Task: estimate the DFT-PBE result for Y2CoZn [Pmn21, orthorhombic].
Answer: mean atomic volume 21.7 Å3/atom

Task: estimate the DFT-r2SCAN result for UBeSi [P63/mmc, hexagonal].
Answer: mean atomic volume 17.5 Å3/atom

Q: What does G0W0@r²SCAN give for β-calcium tetraborate?
A: The theoretical difference between the direct and fundamental G0W0 band gaps without excitonic effects is 0.38 eV.

Task: estimate the DFT-PBE result for NdIrAl4Si2 [P4/mmm, tetragonal] (non-spin-polarized).
Answer: density ρ 5.69 g/cm³ and density of states at the Fermi level 0.27 per eV per atom

Task: estimate the DFT-PBE result for defect chalcopyrite mercury thiogallate.
Answer: magnetization M 0.00 μB/atom

Task: estimate the r²SCAN+rVV10 result for KNa2AuO2 [Pnnm, orthorhombic].
Answer: magnetization M 0.00 μB/atom

Q: What does Boltzmann equation in PET-MAD, on a structure that the potential relaxed and DFT didn't give for CdSi4P4Cl2 [P-3m1, trigonal] (temperature: 300)?
A: The isotropic average of the lattice thermal conductivity κl at 300 K from MLP-based BTE calculations is 36.58 W/m-K, the average lattice thermal conductivity without isotope scattering at 300 K from the Boltzmann transport equation with a machine-learned interatomic potential is 37.82 W/m-K, the MLIP-BTE average phonon linewidth normalized by frequency at 300 K is 1.6 %, the off-diagonal share of the lattice thermal conductivity at 300 K in an MLIP-based BTE calculation is 0.0 %, the relative contribution of four-phonon processes to the scattering of heat-carrying modes at 300 K, from the Boltzmann transport equation with a machine-learned potential is 8 % and the thermal-conductivity-weighted median phonon mean free path at 300 K from the BTE with a machine-learning interatomic potential is 142.9 nm.

Task: estimate the r²SCAN+U result for KInCr2F6 [I422, tetragonal].
Answer: magnetization M 0.00 μB/atom

Task: estimate the DFT-PBEsol result for Mg2CdBi2 [P3m1, trigonal].
Answer: magnetization M 0.00 μB/atom

Task: estimate the DFT-PBE result for GdFeIr [Imma, orthorhombic].
Answer: E_form -0.52 eV per atom

Q: What does r²SCAN+rVV10 give for RbOH·3H2O [Amm2, orthorhombic]?
A: The magnetization M is 0.00 μB/atom.

Q: What does r²SCANh give for Na4SnS4 (sodium tetrathiostannate) [P-421c, tetragonal]?
A: The mean atomic volume is 23.6 Å3/atom.

Q: What does DFT-PBE give for Cs2NaGdCl6 (cesium sodium gadolinium chloride) [Fm-3m, cubic]?
A: The density ρ is 3.32 g/cm³, the signed distance to the hull of all other phases (positive above) is -17 meV atom⁻¹ and the cohesive energy Ec is 3.66 eV per atom.
Experimentally, it has a density of 3.52 g/cm³.

Task: estimate the DFT-r2SCAN result for LuMgAu2 [Fm-3m].
Answer: bulk modulus 100 GPa

Q: What does DFT-HSE06 give for CaCdO2 [Pmmn]?
A: The theoretical smallest valence-to-conduction band separation at the same k-point is 3.67 eV, the density ρ is 5.74 g/cm³ and the signed distance to the hull of all other phases (positive above) is 1 meV atom⁻¹.
As measured, Cd0.5Ca0.5O (alloy, Fm-3m) has an optical gap of 2.83 eV.

Q: What does DFT-r2SCAN give for Sr2NiOsO6 [Fm-3m, cubic]?
A: The maximum magnetic moment on an individual atom is 1.73 μB, the magnetisation μ0M is 0.39 T, the absolute DOS spin polarization at EF is 100 % and the energy of the lowest non-ferromagnetic order relative to the ferromagnetic state is 42 meV per magnetic atom.

Q: What does r²SCAN+rVV10 give for Cs2PdBr4 (cesium tetrabromopalladate(II)) [P4/mmm, tetragonal]?
A: The density ρ is 4.03 g/cm³, the signed distance to the hull of all other phases (positive above) is 21 meV atom⁻¹ and the cohesive energy Ec is 3.07 eV per atom.

Task: estimate the DFT-r2SCAN result for AgReO4 (silver perrhenate) [I41/a, tetragonal].
Answer: density ρ 7.13 g/cm³, signed distance to the hull of all other phases (positive above) -147 meV atom⁻¹ and cohesive energy Ec 5.04 eV per atom
Experiment gives AgReO4 (I41/a) a density of 7.05 g/cm³ (298 K).

Task: estimate the r²SCAN+rVV10 result for Th2ScH6 [Immm, orthorhombic].
Answer: G 39 GPa and Young's modulus of elasticity 103 GPa

Task: estimate the r²SCAN+rVV10 result for Cs3Ag3Bi2 [Cmcm, orthorhombic].
Answer: mean atomic volume 38.5 Å3/atom

Q: What does DFT-PBE give for CsInSe2 [C2/c, monoclinic]?
A: The E_form is -0.93 eV per atom.

Q: What does DFT-r2SCAN give for Pa2Os2Sn [P4/mbm, tetragonal]?
A: The E_form is -0.44 eV per atom.

Q: What does DFT-r2SCAN give for ScCoSi [P-62m]?
A: The mean atomic volume is 14.4 Å3/atom.

Task: estimate the r²SCAN+U result for LiFe2F6 [Cmmm, orthorhombic].
Answer: E_form -2.72 eV per atom